{"compound": "SrCaSb2O4Cl2", "space_group": "Amm2", "method": "HSE", "computed minimum direct band gap [eV]": 4.348}
{"compound": "CdZnSSe", "space_group": "P-4m2", "expt.": "Cd0.5Zn0.5S0.5Se0.5 (wurtzite, P63mc): band gap 2.45 eV (film, 300 K, optical transmission)", "method": "GW (G0W0 from r2SCAN)", "computed minimum direct band gap [eV]": 2.188}
{"compound": "Al2CaF2O8Si2Sr", "space_group": "#5", "system": "-2.25% biaxial strain in the (010) plane, other dimensions held", "method": "PBE0", "computed minimum direct band gap [eV]": 8.236}
{"compound": "AuCsKP", "space_group": "#40", "method": "HSE", "computed minimum direct band gap [eV]": 1.688, "orientationally averaged effective hole mass (harmonic average) [m_e]": 2.501}
{"compound": "AgScTe2", "space_group": "#113", "method": "LDA", "computed minimum direct band gap [eV]": 0.361}
{"compound": "Mg2SSe", "space_group": "P-4m2", "method": "LDA", "computed minimum direct band gap [eV]": 2.741}
{"compound": "As2BaHfO8", "space_group": "#12", "method": "GW (G0W0 from HSE06)", "computed minimum direct band gap [eV]": 7.363}
{"compound": "AlGa2InP4", "space_group": "#38", "method": "HSE", "computed minimum direct band gap [eV]": 2.130}